YPtCd, slab cut parallel to the (110) plane, about 8 Å thick, with Mg for the outermost Cd; optB88-vdW; mean density of states in a window of roughly ±0.2 eV centred on E<sub>F</sub> 0.619 states/eV per atom
zinc-blende gallium(III) arsenide (F-43m), neutral Ga antisite on the As site, 54-atom cell; DFT (LDA); largest atomic spin magnetic moment 0.000 Bohr magnetons
(001)-oriented B1 rubidium fluoride surface, 23.0 Å film; SevenNet-0+D3(BJ) (machine-learned potential); E<sub>surf</sub> 0.28 J m⁻²
orthorhombic MgGeN2 (Pna21), (100) surface, 8.2 Å film; DFT (LDA); calculated band gap E<sub>g</sub> 1.36 eV; vs lab value: MgGeN2 (Pna21): band gap = 4.28 eV (film, optical transmittance)
(10-10)-oriented trigonal platinum dibismuthide surface (P31m), 11.6 Å film; r2SCAN+SOC (remark: doubtful: it includes the strain energy of another functional's geometry); E<sub>surf</sub> 0.66 J m⁻²
wurtzite-stannite CdCu<sub>2</sub>SiSe<sub>4</sub>; DFT-PBE; V/N 23.3 Å³ per atom
MnP-type PtGe (Pnma); DFT-PBEsol; a 5.750 Å; lattice parameter b 3.693 Å; lattice parameter c 6.095 Å; density 13.74 g/cc; mean nearest-neighbour distance 2.489 Å; mean Pt–neighbor distance (10 nearest neighbors) 2.736 Å; vs lab value: a = 5.732, b = 3.701, c = 6.088 Å (diffraction, on the paper's own axes)
Zr2Sn2S4TeSe3, sheet; DFT-PBEsol; mixing enthalpy ΔH<sub>mix</sub> with respect to ZrSnS<sub>2</sub>Se<sub>2</sub> and ZrSnS<sub>2</sub>Te<sub>2</sub> in the same 2D structure 1.255 meV per atom